{"formula": "ordered Hf₀.₅Ti₀.₅O₂", "sg": "P4̄2₁m", "case": "under uniaxial strain of -1% in the [100] direction", "xc": "rev-vdW-DF2", "calculated Eg^dir [eV]": 2.353}
{"formula": "GaS", "sg": "R-3m", "xc": "LDA (VWN)", "calculated Eg^dir [eV]": 1.246, "experiment": "GaS (3-layer polytype, R-3m): band gap = 2.55 eV (film, room-temperature photoluminescence)"}
{"formula": "SnGeSi₂O₈", "sg": "C2", "xc": "PBE", "calculated Eg^dir [eV]": 3.310}
{"formula": "MgPbO₂", "case": "free-standing 2D crystal", "xc": "RPBE", "calculated Eg^dir [eV]": 3.238}
{"formula": "NaHZr2O5", "sg": "Cm", "xc": "HSEsol", "calculated Eg^dir [eV]": 4.667}
{"formula": "InY₂AlN₄", "sg": "P3m1", "case": "(0001) in-plane biaxial strain of +0.5%", "xc": "LDA", "calculated Eg^dir [eV]": 1.249}
{"formula": "KHF₂", "sg": "I4/mcm", "xc": "PBEsol", "calculated Eg^dir [eV]": 7.564}
{"formula": "CaZnPt3O8", "sg": "R3m", "xc": "PBE0@PBE", "calculated Eg^dir [eV]": 3.874}
{"formula": "Al₂O₃", "sg": "R3̄", "xc": "LDA", "calculated Eg^dir [eV]": 5.777, "experiment": "Al2O3 (α (corundum), R-3c): band gap = 9.0 eV (approximate value)"}
{"formula": "AgAlPt3O8", "sg": "R3m", "case": "-2% biaxial strain in the (0001) plane", "xc": "PBE", "calculated Eg^dir [eV]": 1.010}
{"formula": "BaPbZr₂O₆", "sg": "Amm2", "xc": "HSE06@PBE", "calculated Eg^dir [eV]": 4.950}
{"formula": "CaC2-type SrC₂", "case": "under uniaxial strain of -3% in the [110] direction", "xc": "HSE06@PBE", "calculated Eg^dir [eV]": 3.596}
{"formula": "ZrSiO₄", "sg": "P2/c", "case": "at a pressure of 1.5 GPa", "xc": "PBE0@PBE", "calculated Eg^dir [eV]": 6.600}
{"formula": "WO3", "sg": "Pm-3m", "xc": "HSE06@PBE", "calculated Eg^dir [eV]": 3.181, "experiment": "WO3 (P21/c): smallest direct gap = 3.5 eV (direct optical gap, photoelectrochemical)"}
{"formula": "rutile GeO₂", "xc": "HSE06@PBE", "calculated Eg^dir [eV]": 2.962, "experiment": "band gap = 4.68 eV (rutile, 10 K, optical absorption)"}
{"formula": "GeSi3O8", "sg": "Cmmm", "case": "-2.25% uniaxial strain along [010], other dimensions held", "xc": "r2SCAN", "calculated Eg^dir [eV]": 4.677}
{"formula": "Si2SSe3", "sg": "C2", "case": "on the lattice of Ge2SSe3", "xc": "SCAN", "calculated Eg^dir [eV]": 2.830}
{"formula": "Pb₂YInSe₅", "sg": "Cmc2₁", "xc": "WC", "calculated Eg^dir [eV]": 1.271}
{"formula": "ordered In₀.₅Ga₀.₅N", "sg": "P3m1", "xc": "HSE06", "calculated Eg^dir [eV]": 1.266, "experiment": "In0.5Ga0.5N (alloy, wurtzite, P63mc): band gap = 1.75 eV (film, 295 K, optical absorption)"}
{"formula": "CdS", "sg": "P6₃mc", "case": "lattice fixed to that of CdSe", "xc": "LDA", "calculated Eg^dir [eV]": 0.653, "experiment": "unstrained CdS (wurtzite, P63mc): band gap = 2.42 eV (at Γ)"}
{"formula": "layered hexagonal AlN", "case": "+2.4% axial strain along [0001] at fixed cross-section", "xc": "GW (G₀W₀@PBE)", "calculated Eg^dir [eV]": 4.446, "experiment": "AlN (F-43m): smallest direct gap = 5.93 eV (film, spectroscopic ellipsometry)"}
{"formula": "beta-Si₃N₄", "case": "under uniaxial strain of +2% in the [11̄00] direction", "xc": "PBE", "calculated Eg^dir [eV]": 4.484, "experiment": "unstrained Si3N4 (cubic spinel, Fd-3m): band gap = 4.8 eV (powder, soft X-ray absorption and emission spectroscopy)"}
{"formula": "ordered Ga₀.₅Al₀.₅N", "sg": "R3̄m", "case": "at a pressure of 12 GPa", "xc": "PBE", "calculated Eg^dir [eV]": 3.243}
{"formula": "SrTiO₃", "sg": "P4mm", "xc": "GW (G₀W₀@PBE)", "calculated Eg^dir [eV]": 3.859, "experiment": "SrTiO3 (cubic perovskite): smallest direct gap = 3.75 eV (Γ-Γ)"}